In$_3$AlP$_4$ [P$\bar{4}$3m, cubic], uniaxial strain ε = -3% along [111]; PBE0; calculated direct band gap 2.621 eV; vs experiment: In3AlP4 (alloy, P63mc): band gap = 2.05 eV (nanostructure, 300 K, cathodoluminescence)
Bi$_6$Cd$_4$O$_{13}$ [Amm2, orthorhombic]; HSE06; calculated bandgap 2.7 eV
NbTiSi [I4/mmm]; PBEsol; bulk modulus B$_0$ 176 GPa
VIr5 [P4/mmm]; r²SCAN; DOS near E$_F$ (about ±0.2 eV) 0.833 states/eV per atom
MoZr$_2$CN [C2, monoclinic]; HSE06; volume per atom 13 Å³/atom
Ta5Rh [P4/mmm], +2% biaxial strain in the (001) plane; HSE12; calculated bandgap 0.0 eV
BaB$_2$PbO$_6$ [R$\bar{3}$, rhombohedral]; HSE06; frequency of the lowest Γ-point optical mode (negative values denote imaginary frequencies) 81.46 cm⁻¹
Cd$_3$HgSTe$_3$ [Amm2, orthorhombic]; HSE06; calculated bandgap 0.5 eV
6H-carborundum [P6$_3$mc, hexagonal], biaxially strained by +3% in the (11$\bar{2}$0) plane, cell otherwise fixed; PBEsol; frequency of the lowest Γ-point optical mode (negative values denote imaginary frequencies) 136.3 cm⁻¹; mean electronic dielectric constant ε$_∞$ 7.374; directionally averaged long-wavelength refractive index 2.716; vs experiment: unstrained SiC (6H, P63mc): electronic permittivity = 6.7 (300 K), refractive index = 2.7
Al$_4$GaN$_2$As$_3$ [I$\bar{4}$m2, tetragonal]; r²SCAN; frequency of the lowest Γ-point optical mode (negative values denote imaginary frequencies) 72.26 cm⁻¹
Hf$_3$ScC$_2$S$_2$ [P3m1, trigonal]; PBEsol; room-temperature resistivity 27 μΩ-cm
Nb$_3$ZrCN$_3$ [Amm2, orthorhombic]; r²SCAN; DOS near E$_F$ (about ±0.2 eV) 0.285 states/eV per atom
InZr$_2$C [R3m, rhombohedral]; PET-OMAD-S (machine-learned potential); volume per atom 18 Å³/atom
Sn$_2$CdIBr$_5$ [Cm, monoclinic]; rVV10; maximum zone-centre phonon frequency ω$_{max}$ of the modelled cell 142.1 cm⁻¹
CaLi$_2$SiSe$_4$ [I$\bar{4}$, tetragonal]; PBEsol; ΔE$_f$ -1.1 eV/atom
Cd$_3$MgS$_4$ [C2/m, monoclinic]; HSE06 (remark: without LO-TO splitting); highest phonon wavenumber at q = 0 (without LO–TO splitting) 285 cm⁻¹
ZnGe$_2$O$_5$ [C2/c, monoclinic]; PBEsol; Voigt–Reuss–Hill shear modulus 62.72 GPa; Hill Young's modulus E$_H$ 166.8 GPa; isotropic Poisson ratio (VRH) 0.330; polycrystalline longitudinal sound velocity 6.830 km s⁻¹; polycrystalline shear wave velocity 3.439 km s⁻¹
Cd$_2$Cs$_2$SPo$_2$ [C2/m, monoclinic]; PBEsol; volume per atom 38 Å³/atom
Ca$_5$Se$_4$Te [I4/m, tetragonal]; PET-OMAD-S+D3(BJ) (machine-learned potential); Voigt–Reuss–Hill shear modulus 33.52 GPa; Hill Young's modulus E$_H$ 82.67 GPa; c$_{11}$ 115.8 GPa; c$_{12}$ 26.00 GPa; c$_{13}$ 13.58 GPa; c$_{33}$ 126.8 GPa
Al$_2$Co$_3$Sc [P4/mmm, tetragonal]; rVV10 (remark: doubtful: it includes the strain energy of another functional's geometry); ΔE$_f$ -0.5 eV/atom
FrRbKNaOBr2 [Imm2]; PET-MAD-S 1.6+D3(BJ) (machine-learned potential); Voigt–Reuss–Hill shear modulus 8.55 GPa; Hill Young's modulus E$_H$ 21.82 GPa; maximum zone-centre phonon frequency ω$_{max}$ of the modelled cell 344.0 cm⁻¹; mixing energy relative to FrRbK$_2$OBr$_2$ and FrRbNa$_2$OBr$_2$ in the I4mm structure -4.218 meV per atom; isotropic Poisson ratio (VRH) 0.276; polycrystalline longitudinal sound velocity 2.618 km s⁻¹
Mg4ZnSe5 [R-3m]; AM05; electron effective mass m* 0.28 m_e
NiRhWV [Pmmm, orthorhombic]; PBEsol; crystal density 12.67 g cm⁻³; mean nearest-neighbour distance 2.611 angstrom; unit-cell edge length a 3.642 angstrom; unit-cell edge length b 3.742 angstrom; c-axis length 3.811 angstrom; average of the 12 shortest interatomic distances from the Ni site 2.639 angstrom
Cd3Zn2S4Se [R3m]; WC; harmonic mean of the directional hole effective masses 0.314 m_e